Simulation summary

* NiCuSe₂S₂ [No. 10], +6.75% shear strain between [010] and [100]: DFT (r2SCAN) DOS near E_F (about ±0.2 eV) 0.528 states/eV per atom
* Sb₂Al₃As₅ [No. 160]: DFT-PBE DOS near E_F (about ±0.2 eV) 0.312 states/eV per atom
* L12 Ni₃Ge [No. 221]: r2SCAN+rVV10 DOS near E_F (about ±0.2 eV) 0.576 states/eV per atom, avg. Fermi velocity v_F 1.516 10⁵ m/s, Voigt–Reuss–Hill shear modulus 101.0 GPa, polycrystalline Young's modulus (Hill) 263.1 GPa, c11 320.9 GPa, c12 172.7 GPa [observed: C11 263 GPa (L12), C12 143 GPa (L12)]
* TiVO₄ [No. 119], +4.5% shear strain between [110] and [001]: DFT (LDA) DOS near E_F (about ±0.2 eV) 0.573 states/eV per atom, electron spin polarization in an energy window around E_F 86.29 %, maximum local spin moment 0.829 μB, total energy per atom referenced to zero strain 3.399 meV atom⁻¹, σ_shear 2.241 GPa
* AgCu2Sb [F-43m], at 6 GPa: DFT-PBEsol DOS near E_F (about ±0.2 eV) 0.323 states/eV per atom, avg. Fermi velocity v_F 6.249 10⁵ m/s
* K₂AuGaH₆ [No. 225], at 3 GPa: rSCAN DOS near E_F (about ±0.2 eV) 0.114 states/eV per atom
* Ti₃NiSi₄ [No. 6]: DFT-PBEsol DOS near E_F (about ±0.2 eV) 0.557 states/eV per atom
* Ag₂PbSnS₄ [No. 12], -1.6% uniaxial strain along [100]: DFT-PBEsol DOS near E_F (about ±0.2 eV) 0.216 states/eV per atom, total energy per atom referenced to zero strain 1.005 meV atom⁻¹, longitudinal stress in uniaxial tension (+) or compression (−) -0.955 GPa
* Hf₄ZrC₂N₃ [No. 44], +0.5% biaxial strain in the (001) plane: vdW-DF-cx DOS near E_F (about ±0.2 eV) 0.270 states/eV per atom
* AgNbP₂ [No. 166]: DFT (LDA) DOS near E_F (about ±0.2 eV) 0.375 states/eV per atom, avg. Fermi velocity v_F 3.516 10⁵ m/s
* In₆GeS [No. 187]: DFT-PBEsol DOS near E_F (about ±0.2 eV) 0.423 states/eV per atom
* cubic perovskite SrRuO₃, at 12 GPa: DFT-PBE (remark: not the ground state) DOS near E_F (about ±0.2 eV) 0.479 states/eV per atom, electron spin polarization in an energy window around E_F 0.29 %, maximum local spin moment 0.895 μB [observed: SrRuO3 (Pnma) at ambient pressure: ordered moment 1.4 μB (for Ru, neutron powder diffraction)]
* SbTaS₄ [No. 8]: r2SCAN+rVV10 DOS near E_F (about ±0.2 eV) 0.180 states/eV per atom
* B2 RuNb [No. 221]: WC DOS near E_F (about ±0.2 eV) 1.594 states/eV per atom, avg. Fermi velocity v_F 3.080 10⁵ m/s
* Mg₄VN₄ [No. 215], +2.4% biaxial strain in the (001) plane: DFT-PBEsol DOS near E_F (about ±0.2 eV) 0.330 states/eV per atom, electron spin polarization in an energy window around E_F 99.76 %, maximum local spin moment 1.001 μB, total energy per atom referenced to zero strain 11.39 meV atom⁻¹, avg. in-plane stress (+ = tension) 6.219 GPa
* WTa3 [P4/mmm]: PW91 DOS near E_F (about ±0.2 eV) 1.042 states/eV per atom
* B2 YZn [Pm-3m]: DFT (LDA) DOS near E_F (about ±0.2 eV) 1.165 states/eV per atom, avg. Fermi velocity v_F 2.769 10⁵ m/s, Voigt–Reuss–Hill shear modulus 35.32 GPa, polycrystalline Young's modulus (Hill) 90.99 GPa, c11 102.7 GPa, c12 55.98 GPa [observed: C11 99.7 GPa (single crystal, single-crystal measurement), C12 46.5 GPa (single crystal, single-crystal measurement)]
* Au3In2 [P-3m1]: DFT (r2SCAN) DOS near E_F (about ±0.2 eV) 0.249 states/eV per atom
* Ni₈CO [No. 123]: DFT-PBEsol DOS near E_F (about ±0.2 eV) 1.341 states/eV per atom, electron spin polarization in an energy window around E_F -41.39 %, maximum local spin moment 0.642 μB
* Ga₄N₂PAs [No. 156], +1.5% uniaxial strain along [0001]: DFT (LDA) DOS near E_F (about ±0.2 eV) 0.080 states/eV per atom, total energy per atom referenced to zero strain 2.336 meV atom⁻¹, longitudinal stress in uniaxial tension (+) or compression (−) 2.986 GPa
* TiTaSiGe [No. 31]: DFT (LDA) DOS near E_F (about ±0.2 eV) 0.637 states/eV per atom
* TiSi2C2Sn [P3m1]: rSCAN DOS near E_F (about ±0.2 eV) 0.341 states/eV per atom, maximum local spin moment 0.262 μB
* Si₃C₂Ge [No. 156]: WC DOS near E_F (about ±0.2 eV) 0.255 states/eV per atom
* TaWAs₂ [No. 25], -1.5% uniaxial strain along [001]: DFT (r2SCAN) DOS near E_F (about ±0.2 eV) 0.368 states/eV per atom, avg. Fermi velocity v_F 4.775 10⁵ m/s
* Zr₅Al₂C₃ [No. 166], on the lattice of Ti5Al2C3: DFT-PBE (remark: doubtful) DOS near E_F (about ±0.2 eV) 0.551 states/eV per atom
* CoPd [No. 187], -1.2% uniaxial strain along [11-20]: DFT (LDA) DOS near E_F (about ±0.2 eV) 1.051 states/eV per atom, avg. Fermi velocity v_F 3.247 10⁵ m/s, electron spin polarization in an energy window around E_F -72.99 %, maximum local spin moment 1.879 μB [observed: unstrained CoPd (phase not stated): ordered moment 2 μB (for Co, neutron diffraction)]
* fcc Ni: rSCAN DOS near E_F (about ±0.2 eV) 1.252 states/eV per atom, avg. Fermi velocity v_F 3.525 10⁵ m/s, electron spin polarization in an energy window around E_F -77.08 %, maximum local spin moment 0.797 μB [observed: ordered moment 0.6 μB (for Ni, reduced to saturation at 0 K)]
* Pb₂FeNbO₆ [No. 38]: rSCAN DOS near E_F (about ±0.2 eV) 0.087 states/eV per atom, electron spin polarization in an energy window around E_F -53.26 %, maximum local spin moment 4.105 μB [observed: PbFe0.5Nb0.5O3 (alloy, rhombohedral perovskite, R3): ordered moment 0.8 μB (polycrystal, for Fe, 77 K, neutron diffraction)]
* AgAuCuSn [No. 156]: DFT-PBEsol DOS near E_F (about ±0.2 eV) 0.385 states/eV per atom, avg. Fermi velocity v_F 9.197 10⁵ m/s
* Ti₂Ta₂Si₃Ge [No. 25], +1.2% biaxial strain in the (001) plane: DFT-PBE DOS near E_F (about ±0.2 eV) 0.518 states/eV per atom
* Zn₅S₃Te₂ [No. 139], on the lattice of Sn5S3Te2: RPBE (remark: doubtful: a control may not isolate what it is meant to, or may not be quite as described) DOS near E_F (about ±0.2 eV) 0.195 states/eV per atom
* RhIrO₄ [No. 65]: DFT (r2SCAN) DOS near E_F (about ±0.2 eV) 0.501 states/eV per atom